compound & symmetry & case & theory & remark & result & experiment \\
\hline
spinel MgSc2Te4 & - & - & r²SCAN+rVV10 for the defects, against the other code's G0W0 band edges & - & p-type pinning energy E_pin(p) − E_VBM(G₀W₀) 0.29 eV; n-type doping limit below the G0W0 CBM -0.35 eV & - \\
Ga3InO6 & Cm, #8 & neutral vacant O site & HSE06 & - & ΔM_tot per vacancy 0.00 Bohr magnetons & - \\
C3GaNd3(12-31) surface & P63/m, #176 & - & r²SCAN+D4 & - & specific surface energy 1.3 J m-2 & - \\
As16S17 & P1, #1 & - & r²SCAN+rVV10 & - & volume per atom 26 Å³ per atom & - \\
Al2SeTe2 & Imm2, #44 & - & r2SCAN & - & volume per atom 31 Å³ per atom & - \\
Ruddlesden-Popper MoO4Sr2 & - & - & HSE06 & - & computed band gap Eg 0.0 eV & band gap 0 eV (a metal, no gap) \\
orthorhombic-I O2Zr & Pbca, #61 & - & r2SCAN & - & computed lowest direct bandgap 4.41 eV & O2Zr (monoclinic, P21/c): smallest direct gap 5.3 eV (electron energy loss spectroscopy) \\
Cd3Hg2S4Se & I-4m2, #119 & - & r²SCAN+rVV10 & - & B0 59 GPa & - \\
Mg2CdSe3 & Cc & - & a hybrid's calculation of manganese's light (HSE06 ΔSCF on r²SCAN+U's structure, scaled to measurement) & - & luminescence energy of divalent manganese 2.215 eV & - \\
Fe2Co5 & C2/m & compare: elements & RPBE & - & volume V from the Hammer–Hansen–Nørskov functional (RPBE) 11.65 Å³ per atom; energy of formation E_f at the RPBE level -0.020 eV/atom; maximum local magnetic moment (RPBE) 2.79 Bohr magnetons & - \\
BiCuOS & P4/nmm, #129 & - & HSE06 with spin-orbit coupling & - & computed band gap Eg 1.0 eV & band gap 1.07 eV (powder, infrared diffuse reflectance) \\
CuVO(SeO3)2 & P21/c & - & r²SCAN+U+rVV10 & - & largest site-resolved magnetic moment 0.72 Bohr magnetons; μ0M 0.00 T; energy of the lowest non-ferromagnetic order relative to the ferromagnetic state -9 meV per magnetic atom & - \\
BHf(111) surface & Cmcm, #63 & - & r2SCAN & - & vacuum work function 3.9 eV & - \\
Zr3NiAs2 & Pnma & (013) surface, no spin & r2SCAN & - & specific surface energy 1.4 J m-2 & - \\
Cd4ZnSe5 & I-4m2 & - & r²SCAN+rVV10 & - & magnetization M 0.0 μ_B/atom & - \\
AlNbO4 & I41md, #109 & - & r2SCAN & - & modulus of rigidity 118 GPa; Young's modulus of elasticity 302 GPa & - \\
HgRb2Se4Si & I-42m, #121 & - & r2SCAN & - & crystal density 5.00 g/cm^3; formation energy with respect to competing phases 23 meV per atom; cohesive energy 3.00 eV/atom & - \\
BaAl5 & P6/mmm & (11-21) surface & r²SCAN+rVV10 & - & specific surface energy 0.9 J m-2 & - \\
La4InSb2 & I-42d & (001) surface & r²SCAN+rVV10 & - & specific surface energy 1.0 J m-2 & - \\
InScTe3 & R3m, #160 & - & rev-vdW-DF2 & - & volume per atom 33 Å³ per atom & - \\
Bi7Sb24Se48Ta & Cm, #8 & - & r²SCAN+rVV10 & - & ΔEf -0.3 eV/atom & - \\
Nb3WSe8 & Cm & - & r²SCAN+rVV10 & - & exfoliation energy per unit area without the van der Waals term 5.2 meV Å⁻² & - \\
Cu2S4TaTl & Ama2, #40 & - & r2SCAN & - & energy of the next band above the CBM at the same k-point, relative to the CBM 0.51 eV; minimum VB1–VB2 splitting over states near the VBM 0.02 eV; minimum eigenvalue of the hole effective-mass tensor 0.68 m_e; effective hole mass mh* along the direction of largest mass 6.77 m_e; splitting between the spin-up and spin-down valence band maxima 0.00 eV; energy separation between the highest and second-highest valence bands at the VBM k-point 0.52 eV & - \\
Mg2S3Zn & Cc, #9 & Li dopant on a Mg site & r²SCAN, against HSE06's band edges & - & depth ΔE of the deepest defect level from the closer of Ec and Ev 0.98 eV; acceptor transition level relative to the valence band maximum 0.98 eV & - \\
monoclinic Mo9O26 & P2/c, #13 & - & r²SCAN+U & the magnetic order is undecided & magnetization M 0.0 μ_B/atom & - \\
CrNi8O16Zn7 & C2/m, #12 & - & r²SCAN+U & - & largest site-resolved magnetic moment 3.12 Bohr magnetons; μ0M 0.00 T; energy of the lowest non-ferromagnetic order relative to the ferromagnetic state -18 meV per magnetic atom & - \\
sulvanite-type Cu3TaTe4 & - & - & HSE06 & - & computed band gap Eg 1.8 eV & - \\
SiTeZr & P4/nmm, #129 & - & r²SCAN+rVV10 & - & volume per atom 22 Å³ per atom & volume 21.66 Å³/atom (295 K, diffraction) \\
spinel Cu2GeO4 & I41/amd & - & r2SCAN & - & magnetization M 0.0 μ_B/atom & - \\
Cd2S3Zn(010) surface & Imm2, #44 & - & r²SCAN+rVV10 & - & specific surface energy 0.6 J m-2 & - \\
CoZn3 & I4/mmm & - & r2SCAN & - & magnetization M 0.3 μ_B/atom & - \\
C2SiV3 & P63/mmc, #194 & - & PBEsol & - & modulus of rigidity 138 GPa; Young's modulus of elasticity 349 GPa & - \\